{"formula": "cubic Ac2ZnSn", "sg": "No. 225", "case": "+1% biaxial strain in the (001) plane", "xc": "PBEsol", "DOS within ~0.2 eV of EF [states/eV per atom]": 0.892, "average Fermi velocity [10⁵ m/s]": 3.638, "strain energy [meV per atom]": 0.996, "mean in-plane normal stress in the tension-positive convention [GPa]": 0.497}
{"formula": "tetragonal Pb2SnTiO6", "sg": "No. 99", "case": "-1.2% uniaxial strain along [110]", "xc": "PBE", "unit-cell edge length a [Å]": 5.632, "lattice constant c [Å]": 4.377, "mass density [g cm⁻³]": 8.096, "mean nearest-neighbor separation [Å]": 2.059, "shortest Pb–neighbor distance in the first coordination shell [Å]": 2.542, "longest Pb–X distance (X = first-shell neighbor) [Å]": 2.881}
{"formula": "PbO", "sg": "Pmn21", "xc": "LDA", "effective mass of electrons [m_e]": 0.26}
{"formula": "monoclinic Ge2BiSb3Te8", "sg": "No. 6", "xc": "MACE-MPA-0 (machine-learned potential)", "ΔHf [eV/atom]": -0.03}
{"formula": "Ta2O5", "sg": "Cmmm", "xc": "PBE", "remark": "without LO-TO splitting", "highest optical phonon frequency at Γ [cm⁻¹]": 833}
{"formula": "orthorhombic HfNb3O8", "sg": "No. 47", "case": "+1.6% biaxial strain in the (001) plane", "xc": "r2SCAN", "unit-cell edge length a [Å]": 3.069, "lattice parameter b [Å]": 6.974, "lattice constant c [Å]": 6.884, "mass density [g cm⁻³]": 6.595, "mean nearest-neighbor separation [Å]": 2.050, "shortest Hf–neighbor distance in the first coordination shell [Å]": 2.071}
{"formula": "In4Al2B2Sb3As5", "sg": "P1", "xc": "LDA", "ΔHf [eV/atom]": 0.03}
{"formula": "hexagonal HfTaFe4", "sg": "No. 186", "xc": "LAK", "remark": "doubtful: it includes the strain energy of another functional's geometry", "ΔHf [eV/atom]": -0.02}
{"formula": "hexagonal RuAsBr", "sg": "No. 187", "xc": "rev-vdW-DF2", "DOS within ~0.2 eV of EF [states/eV per atom]": 0.727, "near-EF spin polarization [%]": 4.46, "largest atomic spin magnetic moment [μ_B]": 2.469}
{"formula": "Ge3S2Se4", "case": "sheet", "xc": "HSE06", "computed direct gap Eg,dir [eV]": 0.560}
{"formula": "trigonal ordered Ge0.75Si0.25", "sg": "No. 156", "xc": "rVV10", "average volume per atom [Å3/atom]": 23.3}
{"formula": "Na3BiSe4", "sg": "I-43m", "xc": "PET-OMAD-S (machine-learned potential)", "remark": "without LO-TO splitting", "highest optical phonon frequency at Γ [cm⁻¹]": 201}
{"formula": "cubic Rb3Sb", "sg": "No. 225", "case": "at 2 GPa", "xc": "PET-OMat-S+D3(BJ) (machine-learned potential)", "minimum optical phonon frequency ω_min at the Γ point (imaginary modes negative) [cm⁻¹]": 64.50}
{"formula": "tetragonal Fe2Co3Ag3", "sg": "No. 99", "xc": "PBE", "computed E_gap [eV]": 0.00}
{"formula": "tetragonal BiVO4", "sg": "No. 119", "case": "at 5 GPa", "xc": "vdW-DF-C09", "DOS within ~0.2 eV of EF [states/eV per atom]": 0.072}
{"formula": "monoclinic ordered Sn0.5Si0.5O2", "sg": "No. 5", "case": "at 2 GPa", "xc": "HSE06", "computed E_gap [eV]": 4.78}
{"formula": "orthorhombic CuCdPI", "sg": "No. 25", "case": "at 1 GPa", "xc": "r2SCAN", "DOS within ~0.2 eV of EF [states/eV per atom]": 0.436, "average Fermi velocity [10⁵ m/s]": 4.392}
{"formula": "orthorhombic Cd2HgH6", "sg": "No. 71", "xc": "LDA", "DOS within ~0.2 eV of EF [states/eV per atom]": 0.156}
{"formula": "monoclinic W2Mo2S3Te5", "sg": "No. 6", "xc": "MACE-MPA-0 (machine-learned potential)", "remark": "doubtful: it includes the strain energy of another functional's geometry", "ΔHf [eV/atom]": -0.36}
{"formula": "hexagonal TaMnFe4", "sg": "No. 187", "xc": "PBE", "average volume per atom [Å3/atom]": 12.7}
{"formula": "trigonal HfMoS3Te", "sg": "No. 156", "xc": "PBE+D3(BJ)", "DOS within ~0.2 eV of EF [states/eV per atom]": 0.576, "intraband plasma frequency ωp (isotropic average) [eV]": 2.566, "basal-plane Drude plasma energy ħω_p [eV]": 3.138, "intraband plasma energy for polarisation parallel to the c axis [eV]": 0.231, "orientationally averaged ρλ figure of merit [10⁻¹⁶ Ω m²]": 26.74, "ab-plane ρ × λ [10⁻¹⁶ Ω m²]": 17.97}
{"formula": "trigonal Mg2Cd2Se3Te", "sg": "No. 156", "xc": "SevenNet-0+D3(BJ) (machine-learned potential)", "minimum optical phonon frequency ω_min at the Γ point (imaginary modes negative) [cm⁻¹]": 26.11}
{"formula": "Mg4Zn3O7", "sg": "C2/m", "case": "C2/m order with 52% unlike pairs", "xc": "rigid-ion Morse (force field)", "compression modulus [GPa]": 177}
{"formula": "rock-salt PbSe", "sg": "Fm-3m", "case": "at 1 GPa", "xc": "GFN1-xTB (tight binding)", "average volume per atom [Å3/atom]": 25.7, "lab value": "PbSe (Fm-3m) at ambient pressure: volume = 28.67 Å³/atom (298 K, diffraction)"}
{"formula": "trigonal ordered In0.375Sc0.625N", "sg": "No. 156", "case": "on the lattice of In3Ga5N8", "xc": "r2SCAN", "mh* (harmonic average over directions) [m_e]": 0.603}
{"formula": "CaMnBi2", "sg": "I-4m2", "case": "+1.5% uniaxial strain along [100]", "xc": "PBE", "net magnetic moment μ [μ_B/atom]": 0.00}
{"formula": "BiVBr6", "case": "sheet, +2% uniaxial strain along a shortest lattice vector", "xc": "HSE06", "ionization energy [eV]": 7.46}
{"formula": "rhombohedral ordered Mg0.5Zn0.5Te", "sg": "No. 160", "case": "at 1 GPa", "xc": "r2SCAN", "computed E_gap [eV]": 2.00}
{"formula": "Ga5P2As3", "sg": "I-4m2", "case": "+1% uniaxial strain along [100], other dimensions held", "xc": "vdW-DF-C09", "effective mass of electrons [m_e]": 0.04}
{"formula": "tetragonal ordered Hf0.5Ti0.5S2", "sg": "No. 115", "xc": "PBEsol", "average volume per atom [Å3/atom]": 18.7}
{"formula": "Te3MoO12", "sg": "Im-3m", "xc": "LDA", "remark": "doubtful", "computed E_gap [eV]": 0.60}
{"formula": "tetragonal InYAl2N4", "sg": "No. 111", "xc": "PBEsol", "effective mass of electrons [m_e]": 0.22}